Simulation summary

When Co1 Y1 (P6_3/mmc) is calculated with r²SCAN, the ΔH_f is 0.1 eV per atom.

We ran GGA-PBE on ZrSi2-type HfGe2 and found that its ΔH_f is -0.5 eV per atom.

When Cs2 Dy4 O7 (P-31m) is calculated with r²SCAN, the volume is 18 Å³ per atom.

When Fe2AsSe3 (C2/m) is calculated with r²SCAN, the ΔH_f is -0.2 eV per atom.

When Mn1 O3 Tc1 (R-3) is calculated with r²SCAN with spin-orbit coupling, self-consistent, the magnetic anisotropy constant K (r²SCAN, self-consistent) is 1.21 MJ/m³ and the E_MCA per magnetic atom (self-consistent r2SCAN+SOC) is 0.214 meV.

We ran r²SCAN on Ca1 Ni3 P6 (P2/m) and found that its ρ_calc is 4.27 g cm⁻³, its cohesive energy of the solid is 4.15 eV per atom and its DOS at E_F is 0.349 per eV per atom.

When Br6 Pd1 Se2 (C2/m) is calculated with HSEsol, the calculated energy gap is 2.0 eV.

When Ag3 K1 Li2 S3 (P6_3/mcm) is calculated with HSE, the calculated energy gap is 1.8 eV.

When Cu3 Li1 P8 (P2_1) is calculated with a learned potential, on a structure that the potential relaxed and DFT didn't, the volume after relaxation with a machine-learning interatomic potential instead of DFT is 16.52 Å³ per atom, the formation energy from a machine-learning potential on its own relaxed structure without DFT relaxation is -0.216 eV per atom and the ML-potential decomposition energy (negative if stable, structure relaxed by the potential and not by DFT) is 15 meV per atom.

We ran r²SCAN on C1 Cu1 Sc1 (Pnma) and found that its shear modulus is 104 GPa and its Young modulus is 259 GPa.

When K3 Se3 Tb1 (R3m) is calculated with GGA-PBE, the ΔH_f is -1.3 eV per atom.

When Ruddlesden-Popper Sr2ZrO4 is calculated with G0W0@r²SCAN, the minimum direct G0W0 band gap (r2SCAN starting point) is 5.68 eV and the difference between the direct and fundamental band gaps (G0W0 from r2SCAN) is 0.28 eV.

When AgGaP2Se6 (P-31c) is calculated with r²SCAN+D4, the magnetic moment is 0.0 μB/atom.

When TlMgGaO4 (R3m) is calculated with HSE, the calculated energy gap is 2.4 eV.

We ran r²SCAN on La5 Pb3 Se1 (P6_3/mcm) and found that its ΔH_f is -1.2 eV per atom.

We ran HSE on Ge2 O3 Rb2 (R-3m) and found that its calculated energy gap is 2.0 eV.

We ran GGA-PBE on Ga1 Na1 O6 Ti2 (Amm2) (compare: mixture) and found that its equilibrium volume V_0 (GGA-PBE) is 12.59 Å³ per atom and its PBE formation energy is -2.537 eV per atom.

We ran r²SCAN+U on Co2 Cs2 O5 (R32) and found that its ρ_calc is 3.85 g cm⁻³ and its energy above the lowest-energy combination of other phases is 87 meV per atom.

When AlHTe (Pca21) is calculated with HSE, the ΔH_f is -0.3 eV per atom.

When Ge1 O6 Si2 (I2_12_12_1) is calculated with r²SCAN, the volume is 15 Å³ per atom.

When CuAsO4 (C2/c) is calculated with r²SCAN, the volume is 13 Å³ per atom.

When Gd2 O2 Te1 (I4/mmm) is calculated with HSE, the calculated E_g^dir is 3.00 eV.

We ran r²SCAN+rVV10 on I4 Pd1 Pt1 (P-1) and found that its volume is 33 Å³ per atom.

When Ag1 Ba2 (Fm-3m) is calculated with r²SCAN, the ΔH_f is -0.1 eV per atom.

When bowieite (Rh2S3) is calculated with r²SCAN+rVV10, the calculated energy gap is 0.5 eV. In experiments on it, the band gap is 0.8 eV (orthorhombic, thermal gap).

When spinel ZnSc2S4 is calculated with HSE, the calculated E_g^dir is 1.53 eV. As measured, ZnSc2S4 (Fd-3m) has an optical gap of 2.1 eV (at 300 K, by optical measurement).

We ran r²SCAN on La1 Mn1 Pb1 (P4/nmm) and found that its magnetic moment is 0.0 μB/atom.

When Br2 S1 (Pnn2) is calculated with r²SCAN+D4, the ρ_calc is 3.42 g cm⁻³ and the energy above the lowest-energy combination of other phases is 129 meV per atom.

We ran GGA-PBE on GaHf4Se4S4 (F-43m) and found that its ρ_calc is 6.58 g cm⁻³, its energy above the lowest-energy combination of other phases is 82 meV per atom, its cohesive energy of the solid is 5.19 eV per atom and its DOS at E_F is 0.45 per eV per atom.

We ran GGA-PBE on Cs2 Mo1 O4 (C2/m) and found that its magnetic moment is 0.0 μB/atom.

We ran r²SCAN+rVV10 on Hg3 Se4 Tl2 (C2/c) and found that its magnetic moment is 0.0 μB/atom.

We ran r²SCAN on beta-Mg3As2 (P-3m1) and found that its ρ_calc is 3.49 g cm⁻³, its energy above the lowest-energy combination of other phases is 31 meV per atom and its cohesive energy of the solid is 2.94 eV per atom. Measurements on Mg3As2 (phase not stated) find a density of 3.148 g/cm³ (298 K, cubic).